Simulation summary

GGA-PBEsol run on Hf2O2STe (P21) finished: calculated band gap = 1.78 eV
HSE run on ordered PbS0.5Se0.5 (R-3m), (11-20) face, 8.5 Å film finished: calculated band gap = 1.79 eV; vs expt.: bulk PbS0.5Se0.5 (alloy, Fm-3m): band gap 0.33 eV (300 K)
PBE+D3(BJ) run on CuGaSTe (R3m), (11-20) face, 4.0 Å film finished: calculated band gap = 1.70 eV
HSE run on Pb2SnSe3 (P-3m1), (11-20) face, 4.3 Å film finished: calculated band gap = 1.87 eV; vs expt.: Pb2SnSe3 (alloy, Fm-3m): band gap 0.1 eV (film, doped, 2 K, infrared Landau-level magneto-spectroscopy)
HSE06@PBE run on magnesium metasilicate, (001) film, about 7 Å thick finished: calculated band gap = 5.04 eV
DFT-LDA run on W2MoS5Se (Cm), sheet, 2 layers finished: calculated band gap = 1.12 eV
r²SCAN run on zircon-type ZrSiO4 finished: calculated band gap = 5.23 eV; vs expt.: band gap 6.5 eV (body-centred tetragonal, approximate experimental value)
GGA-PBEsol run on Cs2PbGeBr6 (Fm-3m) finished: calculated band gap = 0.87 eV
HSEsol run on Be2LaScO5 (Cc) finished: calculated band gap = 5.84 eV
GGA-PBE run on 6H-ZnS (P63mc), (10-10) surface, 7.8 Å film finished: calculated band gap = 0.95 eV; vs expt.: bulk ZnS (6H, P63mc): band gap 3.84 eV
GGA-PBE run on In2GaAlSb4 (Pmm2) (remark: doubtful: the gap is so narrow that the bands may be crossed or inverted) finished: calculated band gap = 0.11 eV
HSE run on ZrPtGe (F-43m), (110) face, 8.7 Å film finished: calculated band gap = 0.34 eV